| Compound | Symmetry | System | Method | Remark | Result | measured |
|---|---|---|---|---|---|---|
| PbBi2S4 | Pnma | - | GGA-PBEsol | - | volume 24.4 Å³/atom | volume 25.19 Å³/atom (diffraction) |
| Fe2MnSi | Fm-3m, cubic | - | r²SCAN | - | Mn spin moment 2.75 μ_B | ordered moment 2.3 μB (L2_1 full Heusler, for Mn, neutron diffraction) |
| CaIrO3 | Cmcm | - | HSE06 | - | Ir spin moment 0.48 μ_B | - |
| Sr2(VO)3(SeO3)5 | Pnma, orthorhombic | r2SCAN+U relaxed structure | r2SCAN0 | - | calculated lowest direct bandgap 5.25 eV | - |
| 2H-MoSe2 | P63/mmc, hexagonal | - | HSEsol | - | ε(0) 12.3 | static permittivity 20 (in the basal plane) |
| scheelite-type CaMoO4 | - | - | r2SCAN+D3 | - | calculated band gap 3.79 eV | band gap 3.79 eV (tetragonal scheelite, powder, UV-vis diffuse reflectance) |
| Ba2V2Te2O11 | P21/m, monoclinic | - | r2SCAN+D4 | - | volume 16.1 Å³/atom | volume 16.18 Å³/atom (293 K, diffraction) |
| LiSn2As2 | R-3m | - | GGA-PBE | - | volume 24.1 Å³/atom | - |
| Cs3Sb2I9 | P-3m1 | - | GGA-PBEsol | - | volume 44.4 Å³/atom | volume 46.04 Å³/atom (diffraction) |
| PdSe | P42/mbc, tetragonal | based on the r2SCAN crystal structure | TASK | - | calculated lowest direct bandgap 0.60 eV | - |
| antifluorite Na2Se | Fm-3m, cubic | - | r²SCAN | - | binding energy per atom relative to free atoms 2.83 eV/atom | cohesive energy 2.72 eV per atom (heats of formation) |
| 7M weberite Ca2Ta2O7 | - | - | PBE+D3 | - | unit cell dimension a 12.745 Å; unit cell dimension b 7.394 Å; length of lattice vector c 42.533 Å; β angle 95.66 deg | - |
| NaSc(SeO3)2 | Pnma, orthorhombic | based on the r2SCAN crystal structure | G0W0@r2SCAN, plus r2SCAN's shift by spin-orbit coupling | - | calculated lowest direct bandgap 6.64 eV | optical gap 5.5 eV (298 K, UV-vis diffuse reflectance) |
| NiCO3 | R-3c, rhombohedral | - | HSEsol | - | calculated lowest direct bandgap 5.27 eV | - |
| B4C | Cm | on the r2SCAN structure | HSE06 with spin-orbit coupling | - | calculated lowest direct bandgap 4.15 eV | B4C (R-3m): band gap 2.09 eV (boron carbide, exact stoichiometry not stated; later revised value) |
| half-Heusler LiCdP | F-43m, cubic | based on the r2SCAN crystal structure | evGW0 | - | calculated band gap 1.50 eV | band gap 1.3 eV (half-Heusler) |
| δ-Y2S3 | - | - | r2SCAN0 | - | formation energy per atom -2.51 eV/atom | formation enthalpy -1180 kJ/mol (298 K) |
| trirutile CoSb2O6 | - | - | rVV10 | - | Co spin moment 2.47 μ_B | ordered moment 3.3 μB (powder, for Co, neutron diffraction) |
| CdSb | Pbca, orthorhombic | - | GGA-PBE | - | formation energy per atom -0.05 eV/atom | formation enthalpy -14.4 kJ/mol (298 K) |
| Mo2BC | Cmcm, orthorhombic | - | optB88-vdW | - | formation energy per atom -0.26 eV/atom | - |
| MoI2 | Cmce | - | BLYP | it relaxed far from the starting structure | calculated band gap 1.48 eV | - |
| Pr2Te4O11 | C2/c, monoclinic | - | GGA-PBEsol | - | unit cell dimension a 12.608 Å; unit cell dimension b 5.233 Å; β angle 105.72 deg | - |
| chalcopyrite CuAlTe2 | - | - | r2SCAN+D4 | - | formation energy per atom -0.40 eV/atom | - |
| dhcp La | P63/mmc, hexagonal | - | PET-OMat, Reuss's bound at 300 K, on a structure that the potential relaxed and DFT didn't | - | bulk elastic modulus 22 GPa | bulk modulus 26.8 GPa |
| beta-SiC | - | based on the r²SCAN-rVV10 crystal structure | r²SCAN | - | high-frequency dielectric constant ε_∞ 6.51 | electronic permittivity 6.5 (3C) |
| Mo2C | Pbcn, orthorhombic | - | RPBE | - | formation energy per atom -0.12 eV/atom | formation enthalpy -52.3 kJ/mol (orthorhombic, 298 K) |
| NbI5 | P-1, triclinic | - | LDA | - | unit cell dimension a 6.818 Å; unit cell dimension b 7.351 Å; length of lattice vector c 9.994 Å; angle between the b and c axes 108.80 deg; β angle 90.80 deg; lattice angle γ 116.64 deg | a = 7.591, b = 10.322, c = 6.977 Å (X-ray diffraction, on the paper's own axes) |
| B2 RhGa | Pm-3m, cubic | - | r2SCAN+rVV10 | - | unit cell dimension a 2.993 Å | a = 3.006 Å (B2) |
| CeCu2Si2 | I4/mmm, tetragonal | - | optB88-vdW | - | bulk elastic modulus 110 GPa | bulk modulus 110 GPa |
| hexagonal NbSi2 | - | - | OFR2 | - | net magnetic moment μ 0.00 μ_B/atom | - |
| filled skutterudite PrRu4P12 | - | - | GGA-PBEsol | - | effective isotropic shear modulus μ 105 GPa; E (polycrystalline average) 264 GPa; aggregate Poisson's ratio 0.255; elastic tensor component C11 318 GPa; elastic tensor component C12 111 GPa; elastic tensor component C13 111 GPa | - |
| KPb2Cl5 | P21/c | on the r2SCAN+rVV10 structure | B3LYP | - | calculated lowest direct bandgap 5.14 eV | band gap 4.79 eV (monoclinic) |